Ag1 F6 Rb1 [R-3m], at 1.5 GPa by PBEsol → volume 15.4 Å³ per atom
TiO2 [P3221] by r2SCAN → density 2.234 g/cm³, mean distance to the nearest neighbour 1.812 Å, lattice constant a 5.720 Å, lattice constant c 6.285 Å, mean distance from Ti to its 4 nearest neighbours 1.812 Å [experiment: TiO2 (rutile, P42/mnm): density = 4.25 g/cm³ (synthetic)]
SbSeBr [P63mc] by PET-OMat-S+D3(BJ) (machine-learned potential) → formation energy -0.55 eV per atom
molybdenum mononitride [P6_3/mmc] by mBEEF → volume 9.9 Å³ per atom [experiment: MoN (P63mc): volume = 10.01 Å³/atom (diffraction)]
Al2 Ga3 In2 Sb7 [R3m] by HISS → theoretical smallest direct gap 0.686 eV
KCsLiVTe4 [I-4] by HSE06 → theoretical smallest direct gap 1.574 eV
Co2NiSi6 [P-3m1] by PBEsol → formation energy -0.57 eV per atom
C4 Si3 Ti1 [Pmm2] by LDA → volume 10.8 Å³ per atom
Ba1 Ni3 O4 [Cmmm], on the lattice of BaCu3O4 by r2SCAN (remark: doubtful: the run may have ended in a false, metastable or unconverged electronic or spin state) → lowest optical phonon at the zone centre (negative if imaginary) -1029 cm⁻¹
Ba1 Cl1 O1 [C2/m] by DD-r²SCANH → theoretical smallest direct gap 6.321 eV
Al1 In1 Zn2 [P4/mmm] by r2SCAN → volume 17.7 Å³ per atom
C3 Ge1 Si2 [P3m1] by PET-OMAD-S (machine-learned potential) → formation energy -0.04 eV per atom